First-principles data

Ga5AlP6 (P3m1) was studied in GFN1-xTB (tight binding), where its volume equals 22.4 Å³/atom. HfN (P6<sub>3</sub>/mmc) was studied in SevenNet-l3i5 (machine-learned potential), where its volume equals 11.7 Å³/atom. When HfN (Fm-3m) is measured, the volume is 11.53 Å³/atom (diffraction).